First-principles data

With HSE06, we obtain for tetragonal NaCu₂VS₄ (P-42m, no. 111) (on the lattice of NaCu2VSe4) a mean distance to the nearest neighbour of 2.312 Å and a mean distance from the S site to its 3 nearest neighbours of 2.296 Å. With r2SCAN, we obtain for tetragonal Ca₂Au₄GaGe₃ (P-4m2, no. 115) a density of states within about 0.2 eV of the Fermi level of 0.393 states/eV per atom. With PBEsol, we obtain for rhombohedral Ga₂Al₂B₃As₇ (R3m, no. 160) (+3% biaxial strain in the (0001) plane, other dimensions held) an energy relative to the unstrained cell of 20.06 meV/atom and a mean in-plane stress, positive in tension of 5.367 GPa. Calculations on TlRhS2 (R3m) with r2SCAN yield a shear modulus (Hill average) of 28.13 GPa, a Young's modulus (Hill average) of 74.69 GPa, an elastic constant C11 of 135.4 GPa, an elastic constant C12 of 54.76 GPa, an elastic constant C13 of 46.87 GPa and an elastic constant C33 of 94.69 GPa. With HSE12, we obtain for monoclinic Hg₃PI₃ (Pm, no. 6) a calculated smallest direct gap of 1.825 eV and a hole mass (harmonic mean over directions) of 0.346 m_e. With PBEsol, we obtain for chalcopyrite silver aluminum selenide (+1% uniaxial strain along [001]) a calculated smallest direct gap of 1.073 eV. Measurements on unstrained AgAlSe2 (I-42d) find a band gap of 2.7 eV (powder, diffuse reflectance). Calculations on Pb2HgSnTeSe3 (Pm) with r2SCAN yield a lattice constant a of 7.662 Å, a lattice constant b of 4.292 Å, a lattice constant c of 7.685 Å, a density of 7.793 g/cm³, a mean distance to the nearest neighbour of 2.898 Å and a β of the conventional cell of 112.2 °. Calculations on monoclinic Zr₄V₄SiGe₃ (Pm, no. 6) with PBEsol yield a lowest optical phonon at the zone centre (negative if imaginary) of 115.9 cm⁻¹. With SevenNet-0 (machine-learned potential), we obtain for AuCu2Sn3 (P63/mmc) a bulk modulus of 77 GPa. Calculations on HfZrTaO6 (Cmmm) with r2SCAN yield a density of 9.485 g/cm³, a mean distance to the nearest neighbour of 2.164 Å, a lattice constant a of 5.045 Å, a lattice constant b of 15.11 Å and a lattice constant c of 5.021 Å. With HSE06, we obtain for tetragonal LaKF₄ (P4/mmm, no. 123) (on the lattice of LaAgF4) a mean electron effective mass of 0.76 electron masses. Calculations on rhombohedral BaPd₄O₈ (R-3m, no. 166) (on the lattice of BaNi4O8) with HSE06 (remark: doubtful: the cells may differ in a second way, such as a distortion that only some of them made, so their differences needn't come from the stated change) yield a density of states within about 0.4 eV of the Fermi level of 0.400 states/eV per atom.